DFT results

We ran r²SCAN on Zn(OH)F (space group Pnma, no. 62) and found that its E_form is -1.82 eV/atom.
We ran HSEsol on PbAl2Se2S2 (space group Cccm, no. 66) and found that its theoretical smallest direct band-gap energy Eg,dir is 2.96 eV, its theoretical density is 4.78 g/cm^3 and its formation energy with respect to competing phases is 22 meV atom⁻¹.
We ran r²SCAN on HfZrN2 (space group P63/mmc, no. 194) and found that its theoretical density is 10.45 g/cm^3, its E_coh per atom is 7.32 eV/atom and its density of states at the Fermi level is 0.146 per eV per atom.
We ran r²SCAN on NaY11C6 (space group R-3m, no. 166) (remark: the magnetic order is undecided) and found that its largest atomic magnetic moment is 0.10 μB, its μ_0M_s is 0.00 T and its Fermi-level spin polarization magnitude is 63 %.
When the (100) surface of ReOsSi2P (space group Pbcn) is calculated with r²SCAN (remark: may be polar), the γ_surf is 2.28 J/m^2.
We ran r²SCAN on Cu16Hg8Si7PoTe32 (space group P-42m, no. 111) and found that its bulk modulus K is 52 GPa.
We ran r²SCAN on Cs3Na9(BO3)4 (space group P1, no. 1) and found that its E_form is -2.11 eV/atom.
When MnSc3Zr4N8 (space group C222, no. 21) is calculated with r²SCAN, the theoretical density is 5.94 g/cm^3, the formation energy with respect to competing phases is 14 meV atom⁻¹, the E_coh per atom is 6.66 eV/atom and the density of states at the Fermi level is 0.22 per eV per atom.
We ran HSE on RuZn2H6 (space group R-3, no. 148) and found that its theoretical smallest direct band-gap energy Eg,dir is 4.34 eV and its theoretical E_gap with SO coupling is 3.86 eV.
When fluorite-type AuIn2 is calculated with r²SCAN, the E_form is -0.31 eV/atom. In the lab, AuIn2 (Fm-3m) shows a formation enthalpy of -0.26 eV/atom (298.15 K).
We ran r²SCAN on RhNbO4 (space group Cmmm, no. 65) and found that its average volume per atom is 11.1 Å³ per atom.
We ran HSE on SiO2 (space group Ia-3d, no. 230) and found that its theoretical smallest direct band-gap energy Eg,dir is 7.47 eV. In the lab, SiO2 (P42/mnm) shows an optical gap of 8.75 eV (single crystal, 290 K, optical absorption threshold).
When ErBiS3 (space group Pnma) is calculated with r2SCAN+rVV10 (remark: 4f moments left out), the net spin moment is 0.00 μB/atom.
When Na2GeSe3 (space group P21/c, no. 14) is calculated with perturbation theory for the dielectric response (r2SCAN), the optical dielectric constant entering the Fröhlich polaron model is 4.88.
When KNa2BiO4 (010) (space group P2/c, no. 13) is calculated with band alignment in G0W0 (on r2SCAN's bands), the E_vac − E_VBM at the G0W0 level is 5.62 eV, the G0W0 electron affinity is 2.42 eV, the G0W0 driving force for photocatalytic hydrogen evolution at pH 7 is 1.61 eV, the E(O2/H2O) − E_VBM (G0W0, pH 7) is 0.36 eV and the G₀W₀ minimum band-edge margin for overall water splitting at neutral pH on the lowest-energy surface is 0.36 eV.
We ran HSE on Ca3Al2Si3O12 (space group Ia-3d) and found that its theoretical VBM–CBM gap is 7.08 eV.
We ran r2SCAN+rVV10 on Zr6TlAl6C9Sb2 (space group P-3m1, no. 164) (no spin) and found that its theoretical density is 6.03 g/cm^3, its E_coh per atom is 6.28 eV/atom and its density of states at the Fermi level is 0.212 per eV per atom.
We ran a learned potential, on a structure that the potential relaxed and DFT didn't on Cu2Si2O5 (space group P2/c, no. 13) and found that its volume after relaxation with a machine-learning interatomic potential instead of DFT is 14.61 Å³ per atom, its formation energy from a machine-learning potential on its own relaxed structure without DFT relaxation is -2.263 eV/atom and its MLIP energy above competing phases (MLIP-relaxed structure, no DFT relaxation) is 48 meV atom⁻¹.
When Ba6Zn6ZrS14 (space group I4/mcm, no. 140) is calculated with HSEsol, the net spin moment is 0.00 μB/atom.
When FeB-type LaSi is calculated with r²SCAN, the theoretical density is 5.35 g/cm^3, the formation energy with respect to competing phases is -28 meV atom⁻¹, the E_coh per atom is 5.10 eV/atom and the density of states at the Fermi level is 0.70 per eV per atom. Measurements on it find a density of 5.43 g/cm³ (X-ray).
When Ba4Ca8H21F3 (10-10) (space group P-62m, no. 189) is calculated with r²SCAN, the γ_surf is 0.46 J/m^2.
We ran DFT-LDA on Ni4Ga3Ge4 (space group R-3m, no. 166) and found that its E_form is -0.34 eV/atom.
We ran r2SCAN+rVV10 on Mg2SnSiP4 (space group P1, no. 1) and found that its E_form is -0.46 eV/atom.
When CsSbS6 (space group Pmn21, no. 31) is calculated with r2SCAN+rVV10, the average volume per atom is 30.2 Å³ per atom.